crystal; space group; system; method; remark; result; experiment
θ-CuGa2; P4/mmm; +4.5% biaxial strain in the (001) plane, other dimensions held; PET-OMat-S (machine-learned potential); -; softest optical mode frequency at q = 0 (negative if unstable) 47.73 cm^-1; -
VW₂NbS₈; Pmm2, No. 25; +1.5% biaxial strain in the (010) plane; PBE+D3(BJ); -; "length of lattice vector a 3.236 Å; unit cell dimension b 11.82 Å; cell length c 5.614 Å; volumetric mass density 5.938 g/cm^3; average distance from each atom to its closest neighbor 2.400 Å; shortest V–neighbor distance in the first coordination shell 2.365 Å"; -
PtPdNi₂Si₄; Pm, No. 6; -; PET-OMat-S (machine-learned potential); -; volume 13.7 Å³/atom; -
Ba₂GaTaO₆; P4/mmm, No. 123; -; DFT-PBEsol; doubtful; electron effective mass 0.42 m_0; -
NaBaTiBiO₆; F-43m, No. 216; +2% uniaxial strain along [001], other dimensions held; DFT-PBE; -; "average distance from each atom to its closest neighbor 2.183 Å; shortest O–neighbor distance in the first coordination shell 1.974 Å; d_max from O to its first coordination shell 2.143 Å"; -
α-GaN; -; -; DFT-PBE; -; "length of lattice vector a 3.218 Å; cell length c 5.242 Å; volumetric mass density 5.916 g/cm^3; average distance from each atom to its closest neighbor 1.967 Å; minimum distance from Ga to any other atom 1.967 Å"; a = 3.19, c = 5.18 Å (2H), density 6.1 g/cm³ (298 K)
VTaTiC₃; P3m1, No. 156; -; PET-OMat-S (machine-learned potential); -; softest optical mode frequency at q = 0 (negative if unstable) 134.5 cm^-1; -
MoB₂; P6₃/mmc, No. 194; +1.5% biaxial strain in the (11-20) plane; AM05; -; density of states within about 0.2 eV of the Fermi energy 0.205 states/eV per atom; -
NiAs-type NiSb; -; -2% uniaxial strain along [0001]; DFT (LDA); -; softest optical mode frequency at q = 0 (negative if unstable) 135.2 cm^-1; -
Ti2Nb3C2N3; R3m; at 6 GPa; DFT-PBEsol; -; volume 10.1 Å³/atom; -
MnPtGa; P6₃/mmc, No. 194; -0.8% biaxial strain in the (0001) plane; DFT (LDA); -; total magnetic moment per atom 1.05 μB per atom; unstrained MnPtGa (Ni2In type, P63/mmc): saturation moment per atom 1.05 μB (powder, magnetometry)
HfSnSeS₃; -; atomically thin sheet, -2% uniaxial strain along a shortest lattice vector; DFT-PBEsol; -; "length of lattice vector a 7.108 Å; unit cell dimension b 12.86 Å; average distance from each atom to its closest neighbor 2.551 Å; thickness between the outermost atoms 3.319 Å; shortest Se–neighbor distance in the first coordination shell 2.646 Å; d_max from Se to its first coordination shell 2.732 Å"; -
cubic Rb₂SiF₆; -; -0.5% uniaxial strain along [001]; DFT-PBEsol; -; electron effective mass 0.53 m_0; -
SnGeO₃; C2/m, No. 12; -; r2SCAN+D3(BJ); doubtful; electron effective mass 0.34 m_0; -
InScZnO₄; R3m, No. 160; -; DFT-PBE; -; hole conductivity effective mass (directional harmonic mean) 1.904 m_0; -
HgZnS2; P3m1; -; DFT-PBE; -; electron effective mass 0.08 m_0; -
TiSi₂O₆; C222, No. 21; +1.5% biaxial strain in the (001) plane; DFT-PBEsol; doubtful; electron effective mass 2.62 m_0; -
B₃N₂As; Cm, No. 8; -; GFN1-xTB (tight binding); -; "hole conductivity effective mass (directional harmonic mean) 0.592 m_0; shear modulus (VRH average) 83.46 GPa; VRH-averaged elastic modulus E 213.8 GPa; Poisson's ratio νH in the Hill approximation 0.281; polycrystalline P-wave velocity 8.665 km/s"; -
TaTi2Al6; C222; at 20 GPa; AM05; -; volume 14.3 Å³/atom; -
MnBiSbTe4; -; sheet, +3.6% biaxial strain in its plane; r2SCAN+rVV10; -; "hole conductivity effective mass (directional harmonic mean) 0.442 m_0; largest local magnetic moment (spin contribution) 4.389 μ_B"; -
Sc₂InN₃; I4/mmm, No. 139; +0.75% uniaxial strain along [110]; DFT-PBEsol; -; calculated bandgap 0.47 eV; -
Ba3SrMo4O16; P1; -; HSE06@PBE; -; calculated bandgap 5.83 eV; -
CdZn₅O₆; Cm, No. 8; -4.5% biaxial strain in the (010) plane; DFT-PBE; -; volume 12.5 Å³/atom; -
VW3; Cmmm; -1% biaxial strain in the (001) plane; WC; -; calculated bandgap 0.00 eV; -